First-principles data

## ordered Sn₀.₂Si₀.₈C (R3m)
PET-MAD-S 1.6+D3(BJ) (machine-learned potential) results
remark: without LO-TO splitting
top optical phonon: 944 cm⁻¹

## K2PbAs2 (Ibam), on the lattice of K2GeAs2
PET-OMAD-S (machine-learned potential) results
remark: without LO-TO splitting
top optical phonon: 216 cm⁻¹

## ordered In₀.₅Ga₀.₅S₀.₂₅Se₀.₇₅ (P3m1)
PBE+D3(BJ) results
remark: without LO-TO splitting
top optical phonon: 290 cm⁻¹

## ordered Cs₀.₅Na₀.₅PbF₃ (R3)
DFT-PBE results
remark: doubtful; without LO-TO splitting
top optical phonon: 367 cm⁻¹

## SbRuO₃ (R3c)
SevenNet-l3i5 (machine-learned potential) results
remark: without LO-TO splitting
top optical phonon: 627 cm⁻¹

## MgCd₂O₃ (P3̄m1)
MACE-MPA-0 (machine-learned potential) results
remark: without LO-TO splitting
top optical phonon: 491 cm⁻¹

## ordered Ge₀.₂₅Si₀.₇₅ (P3m1), -1.6% uniaxial strain along [0001]
MACE-MPA-0 (machine-learned potential) results
remark: without LO-TO splitting
top optical phonon: 403 cm⁻¹
measured: Ge0.25Si0.75 (diamond-type random alloy, Fd-3m): highest zone-centre phonon 502 cm⁻¹ (film, 300 K, Raman scattering)

## Sc2InN3 (P-3m1), +3% biaxial strain in the (0001) plane
r²SCAN+D3(BJ) results
remark: without LO-TO splitting
top optical phonon: 605 cm⁻¹

## InAl4BN6 (P3m1)
SevenNet-0 (machine-learned potential) results
remark: without LO-TO splitting
top optical phonon: 1115 cm⁻¹

## B2 W₀.₅Mo₀.₅, -0.75% biaxial strain in the (001) plane
EAM (force field) results
remark: without LO-TO splitting
top optical phonon: 202 cm⁻¹

## KBeN (Cmce)
DFT-PBEsol results
remark: without LO-TO splitting
top optical phonon: 892 cm⁻¹

## ordered NbAs₀.₂₅P₀.₇₅ (Pmm2)
SevenNet-l3i5 (machine-learned potential) results
remark: without LO-TO splitting
top optical phonon: 332 cm⁻¹

## PbSrHfSnO6 (Pmmm), at 3 GPa
MACE-MPA-0 (machine-learned potential) results
remark: without LO-TO splitting
top optical phonon: 789 cm⁻¹

## h-boron nitride (P6₃/mmc), +1.5% biaxial strain in the (0001) plane
rev-vdW-DF2 results
remark: without LO-TO splitting
top optical phonon: 1265 cm⁻¹
measured: unstrained BN (hexagonal, AA' stacking, P63/mmc): highest zone-centre phonon 1367 cm⁻¹ (infrared spectroscopy)

## MnFe₄Ni₅ (P2/m)
MEAM (force field) results
remark: without LO-TO splitting
top optical phonon: 283 cm⁻¹

## ordered Hf₀.₅Zr₀.₅N (P4/mmm), +1% biaxial strain in the (001) plane
DFT-PBEsol results
remark: without LO-TO splitting
top optical phonon: 520 cm⁻¹

## Ta₂ZrCN₂ (Cm)
SevenNet-l3i5 (machine-learned potential) results
remark: without LO-TO splitting
top optical phonon: 667 cm⁻¹

## HfSiO4 (Cmmm)
DFT-PBE results
remark: without LO-TO splitting
top optical phonon: 831 cm⁻¹
measured: HfSiO4 (I41/amd): highest zone-centre phonon 1018 cm⁻¹ (Raman spectroscopy)

## ordered Si₀.₅Ge₀.₅ (Pmma)
Tersoff (force field) results
remark: without LO-TO splitting
top optical phonon: 511 cm⁻¹
measured: Si0.5Ge0.5 (diamond-type random alloy, Fd-3m): highest zone-centre phonon 490 cm⁻¹ (film, 300 K, Raman scattering)

## Cu2WS4, sheet, +4% biaxial strain in its plane
rev-vdW-DF2 results
remark: without LO-TO splitting
top optical phonon: 440 cm⁻¹

## hcp Co (P63/mmc)
MACE-MPA-0 (machine-learned potential) results
remark: without LO-TO splitting
top optical phonon: 246 cm⁻¹

## ordered Cs₀.₅Na₀.₅O₄I (R3̄m)
SevenNet-l3i5+D3(BJ) (machine-learned potential) results
remark: without LO-TO splitting
top optical phonon: 837 cm⁻¹

## CdCl₂ (cadmium dichloride), 2D sheet, +1.6% biaxial strain in its plane
DFT-PBEsol results
remark: without LO-TO splitting
top optical phonon: 226 cm⁻¹

## Bi₂RuAlO₆ (R3̄)
MACE-MPA-0 (machine-learned potential) results
remark: without LO-TO splitting
top optical phonon: 578 cm⁻¹